compound; space group; system; method; remark; result; experiment
Sc5Pt4Ga; P4/mmm; (110) surface, 7.0 Å film; vdW-DF-C09; -; work function Φ 3.48 eV; -
BeCdSe2; Pmn2_1, No. 31; (100) facet, slab thickness = 7.8 Å; WC; -; ionization potential (IP) 5.97 eV; -
CaLaPdAu; F-43m, No. 216; (110) facet, slab thickness = 12.7 Å; HSE06; -; calculated electronic band gap 0.00 eV; -
Hf3S3Se2Te; -; sheet; mTASK; doubtful; ionization potential (IP) 5.23 eV; -
LaRu2AlO6; Pmn2_1, No. 31; (010) facet, slab thickness = 11.1 Å; r2SCAN; -; density of states N(E) averaged over approximately EF ± 0.2 eV 0.720 states/eV per atom; -
Sc3AgRh2Ge3; Amm2, No. 38; -; TM; doubtful: it includes the strain energy of another functional's geometry; mixing energy relative to ScRhGe and ScAgGe in the P-62m structure 29.66 meV per atom; -
ordered Ga0.5Al0.5As; Pm, No. 6; neutral As_i defect, 48-site supercell, all Δμ = 0 relative to the elemental phases; r2SCAN; -; formation enthalpy 3.66 eV; -
MgZn3S3Se; P3m1; (11-20) surface, 9.7 Å film; LDA; doubtful: it includes the strain energy of another functional's geometry; γ_surf 0.64 J/m²; -
ordered Sn0.8Ge0.2S0.9Se0.1; P1, No. 1; neutral V_Sn defect (site 5 of 8), 40-site supercell, all Δμ = 0 relative to the elemental phases; rMS-RPBEl; doubtful: it includes the strain energy of another functional's geometry; formation enthalpy 0.04 eV; -
ZrAl2Si; I4/mmm, No. 139; -; HSE06; -; calculated electronic band gap 0.00 eV; -
trirutile ZnTa2O6; -; (100) facet, slab thickness = 7.1 Å; r2SCAN; -; ionization potential (IP) 7.72 eV; -
ordered Cs0.5Li0.5Cl; P4/nmm, No. 129; -; HISS; -; calculated minimum vertical band gap 7.257 eV; -
Ag8Ge; I4/mmm; (100) surface, 4.3 Å film; r2SCAN+SOC; doubtful; density of states N(E) averaged over approximately EF ± 0.2 eV 0.373 states/eV per atom; -
Tl2MnGeCl6; R-3; (10-10) surface, 8.3 Å film; LDA; "not the ground state; doubtful: it includes the strain energy of another functional's geometry"; γ_surf 0.26 J/m²; -
PtPdIn; C2/m, No. 12; neutral V_Pt defect (next to 4 In, 6 Pd and 2 Pt), 36-site supercell, all Δμ = 0 relative to the elemental phases; HSE06; doubtful: it includes the strain energy of another functional's geometry; formation enthalpy 1.03 eV; -
Zr3Ag; Pm-3n, No. 223; -; LDA; -; density of states N(E) averaged over approximately EF ± 0.4 eV 1.171 states/eV per atom; -
CaRu2P2; I4/mmm, No. 139; Mg_Ca defect, 1 of 5 replaced; r2SCAN+SOC; -; ΔE_sub 1.64 eV; -
CsAgSnCl6; P312, No. 149; (11-20) facet, slab thickness = 10.2 Å; LDA; -; ionization potential (IP) 6.43 eV; -
K2Mg2Si2O7; P-31m; neutral Mg vacancy, 39-atom cell; DD-r2SCANH; -; "calculated largest Eg near the Fermi energy 6.428 eV; calculated HOMO-LUMO gap 0.000 eV; cell spin magnetic moment 2 μB; maximum local spin moment 0.284 μB"; -
Cs2NaInH6; Fm-3m, No. 225; Sr_Cs defect, 1 of 8 replaced; r2SCAN; -; "a-axis lattice constant 8.797 angstrom; average bond length at the dopant site (12 nearest neighbors) 2.888 angstrom; volume change per atom -1.928 %"; -
RbBr; R3m; -; HSE06; -; bulk elastic modulus 12 GPa; RbBr (Fm-3m): bulk modulus = 13.8 GPa
ordered Ba0.5Sr0.5CdHg; Imm2, No. 44; -; rMS-RPBEl; doubtful: it includes the strain energy of another functional's geometry; heat of formation -0.38 eV per atom; -
RhGaSe3; P21/m; sheet, 1 layer; PBEsol+DMFT; -; calculated electronic band gap 1.07 eV; -
MgRh2Zn2; P4/mbm, No. 127; (100) facet, slab thickness = 3.4 Å; PBEsol; -; work function Φ 4.34 eV; -
Y3Cu2Ag; P4/mmm, No. 123; -; HSE06; -; density of states N(E) averaged over approximately EF ± 0.4 eV 0.540 states/eV per atom; -
CsCl-type RhIn; -; Ru_In defect, 1 of 16 replaced; PBEsol; doubtful; "density of states N(E) averaged over approximately EF ± 0.4 eV 0.597 states/eV per atom; cell spin magnetic moment 2.562 μB; maximum local spin moment 1.660 μB"; -
HgZn5Se6; P1, No. 1; neutral Hg_Zn defect (site 1 of 5), 24-site supercell, all Δμ = 0 relative to the elemental phases; vdW-DF2; doubtful: it includes the strain energy of another functional's geometry; formation enthalpy 2.25 eV; -
SrAu6Ge; R-3m, No. 166; (10-10) facet, slab thickness = 9.9 Å; HSE06; doubtful: it includes the strain energy of another functional's geometry; γ_surf 0.50 J/m²; -
CrFe2Pd8; C2/m, No. 12; (001) facet, slab thickness = 11.6 Å; r2SCAN+rVV10; not the ground state; work function Φ 4.49 eV; -
AgCoF4; Cmmm, No. 65; (010) facet, slab thickness = 10.9 Å; PBEsol; not the ground state; γ_surf 0.18 J/m²; -
L12 TiRh3; -; (111) facet, slab thickness = 6.6 Å; MS-PBEl; -; density of states N(E) averaged over approximately EF ± 0.2 eV 1.105 states/eV per atom; -
LaTeO4F; C2/m; -; r2SCAN+D3(BJ)-ATM; -; average volume per atom 18.4 A^3/atom; -